formula  symmetry  functional  result  measured
CaZn3V4O12  P-1  r²SCAN+U  volume 10 Å³/atom  -
BiBaNa  P-62m  r²SCAN+rVV10 shifted to the HSE06 gap  refractive index at long wavelengths 3.16; electronic permittivity 9.99; refractive index at 589 nm 4.01; birefringence at long wavelengths 0.028; birefringence at 589 nm 0.635; onset of direct absorption at 1 per μm 1.14 eV  -
Ga3ZnCu  C2/m  r²SCAN  formation energy 0.0 eV/atom  -
TaIrSr2O6  Fm-3m  r²SCAN  field gradient Vzz (Sr) 0.00 ×10²¹ V/m²; field gradient Vzz (Ir) 0.00 ×10²¹ V/m²; field gradient Vzz (Ta) 0.00 ×10²¹ V/m²; field gradient Vzz (O) 7.26 ×10²¹ V/m²; field gradient's asymmetry (O) 0.00; quadrupole coupling size (O) 4.49 MHz  -
Au2HgO4  I4_1/a  r²SCAN + spin-orbit coupling  valence spin splitting 0.00 meV; valence spin splitting coefficient α 0.00 eV Å; conduction spin splitting 0.00 meV; conduction spin splitting coefficient α 0.00 eV Å  -
Cu2Si  P-62m  r²SCAN  mean Bader charge (Cu) 0.03 e; mean Bader charge (Si) -0.07 e  -
ZnMoVTi  P4mm  r²SCAN  unscreened plasma energy of free electrons 3.15 eV; least unscreened plasma energy over polarisations 2.36 eV; lowest plasmon 15.53 eV; sunlight absorbed by an opaque piece 41 %; daylight through a 10 nm film 15 %; width of hyperbolic range 0.00 eV  -
cubic Cs3Sb  Fm-3m  HSE06  calculated least direct gap 1.76 eV; calculated band gap with spin-orbit coupling 1.37 eV; calculated least direct gap with spin-orbit coupling 1.64 eV  band gap 1.6 eV (DO3); Cs3Sb (alloy, Fd-3m): band gap 1.6 eV (300 K)
Co2VO3(PO4)  Cm  r²SCAN+U  elastic constant (C46) -5.2 GPa  -
NbNi2Sb  P6_3/mmc  r²SCAN  mean interband ε2 from 800 to 2500 nm 30  -
Cu3Na2CsAs2  R-3m  HSE06  calculated band gap 1.1 eV  -
C6H6ClNO2  P2_1/m  r²SCAN+rVV10  field gradient Vzz (N) 1.89 ×10²¹ V/m²; field gradient's asymmetry (N) 0.06; quadrupole coupling size (N) 0.934 MHz; highest NQR line (N) 0.714 MHz; field gradient Vzz (Cl) 4.50 ×10²¹ V/m²; field gradient's asymmetry (Cl) 0.74  -
NaSbP2S6  P21  r²SCAN shifted to the HSE06 gap  refractive index at long wavelengths 2.46; electronic permittivity 6.04; refractive index at 589 nm 2.63; birefringence at long wavelengths 0.170; birefringence at 589 nm 0.208; Abbe number 11  -
AlFe2  I4_1/amd  r²SCAN  interband ε2 (0.5 eV) 86; interband ε2 (0.75 eV) 53; interband ε2 (1 eV) 35; interband ε2 (1.25 eV) 29; interband ε2 (1.5 eV) 24; interband ε2 (2 eV) 16  -
Tl3VBr7  C2  r²SCAN+U+rVV10  mean Bader charge (Tl) 0.76 e; mean Bader charge (V) 1.64 e; mean Bader charge (Br) -0.56 e  -
Li3FrCl4  Cmcm  r²SCAN  mean Bader charge (Fr) 0.87 e; mean Bader charge (Li) 0.91 e; mean Bader charge (Cl) -0.90 e  -
Zn2SeS  P-4m2  r²SCAN  electron effective mass 0.17 m_e  -
Ba4NpSe6  R-3c  r²SCAN+rVV10  mean Bader charge (Ba) 1.46 e; mean Bader charge (Np) 1.84 e; mean Bader charge (Se) -1.28 e  -
Ca2Pt2Ge  Fdd2  r²SCAN  width of hyperbolic range 0.00 eV; mean interband ε2 from 800 to 2500 nm 34  -
Fr2SbF8  C2/m  r²SCAN  nearest neighbours (Sb–F) 1.89 Å; nearest neighbours (F–F) 1.98 Å; nearest neighbours (Fr–F) 2.97 Å  -
Ba2CrN3  P-1  HSE06  calculated least direct gap 1.70 eV; calculated band gap with spin-orbit coupling 1.66 eV  -
InAg2PdSr  Imm2  r²SCAN  field gradient Vzz (Sr) 4.44 ×10²¹ V/m²; field gradient's asymmetry (Sr) 0.24; quadrupole coupling size (Sr) 32.7 MHz; highest NQR line (Sr) 5.43 MHz; field gradient Vzz (Pd) -5.83 ×10²¹ V/m²; field gradient's asymmetry (Pd) 0.73  -
BiRh8La3  R3m  r²SCAN  interband ε2 (0.5 eV) 89; interband ε2 (0.75 eV) 74; interband ε2 (1 eV) 57; interband ε2 (1.25 eV) 50; interband ε2 (1.5 eV) 42; interband ε2 (2 eV) 23  -
CuIrRh3  P-1  r²SCAN  plasma frequency 3.95 eV; rms Fermi velocity 2.72 ×10⁵ m/s; resistivity times mean free path 9.52 ×10⁻¹⁶ Ω m²; lowest plasma frequency 3.40 eV; highest plasma frequency 4.76 eV; resistivity times mean free path along best axis 7.35 ×10⁻¹⁶ Ω m²  -